DFT results

BiScN2 (C2/m) by DFT-HSE06 -> calculated minimum direct band gap 1.281 eV
BiTeF (P6_3mc) by PET-MAD-S 1.6+D3(BJ) (machine-learned potential) -> C44 3.15 GPa, ν_H 0.352
Nb3CoS6 (P6_322) by DFT-PBEsol -> density of states N(E) averaged over approximately E_F ± 0.4 eV 0.495 states/eV per atom
SiGe (Imm2) by GFN1-xTB (tight binding) -> cell volume per atom 24.3 Å^3/atom
GeBi2S2Te2 (I-4m2), 2 GPa by DFT-PBEsol -> cell volume per atom 27.9 Å^3/atom
Cu2PbGeS4 (I-4) by DFT (LDA) (remark: doubtful: it includes the strain energy of another functional's geometry) -> E_form -0.34 eV per atom
WAsI (Pm) by r2SCAN+D3(BJ) -> density of states N(E) averaged over approximately E_F ± 0.4 eV 0.444 states/eV per atom
Pt2GeSi (Pm), 2 GPa by DFT-PBEsol -> cell volume per atom 15.4 Å^3/atom
GaAlYN3 (P3m1) by PET-OMAD-S (machine-learned potential) -> lowest Γ-point phonon frequency excluding acoustic modes (imaginary reported as negative) 100.6 1/cm
GaInTl2Se4 (I-42m), +1.5% strain applied along the [001] axis by DFT-PBE (remark: without LO-TO splitting) -> highest-frequency Γ mode without LO–TO splitting 235 1/cm
AlBN2 (P-4m2), (100) plane strained biaxially by +2%, remaining dimensions unchanged by DFT-r2SCAN -> calculated minimum direct band gap 3.562 eV
ZrSn2S3Se3 (Cm) by optB88-vdW -> E_form -0.73 eV per atom
Sr2ZnTeO6 (C2/m), +1.5% biaxial strain in the (001) plane, other dimensions held by DFT-PBEsol -> calculated VBM–CBM gap 1.48 eV; vs experiment: unstrained Sr2ZnTeO6 (C2/m): band gap 4.14 eV (powder, 298 K, diffuse reflectance)
Ti2Zr2CN3 (R-3m), (0001) plane strained biaxially by +1.5%, remaining dimensions unchanged by WC -> density of states N(E) averaged over approximately E_F ± 0.2 eV 0.357 states/eV per atom
ZrHfN2 (P4/mmm) by DFT-PBE -> lowest Γ-point phonon frequency excluding acoustic modes (imaginary reported as negative) 171.7 1/cm
wurtzite AlN (P63mc), +3.6% uniaxial strain along [11-20] by DFT (LDA) -> mean high-frequency relative permittivity 4.553, n_∞ (orientational average) 2.134; vs experiment: unstrained AlN (P63mc): electronic permittivity 4.6, refractive index 2.15 (infrared)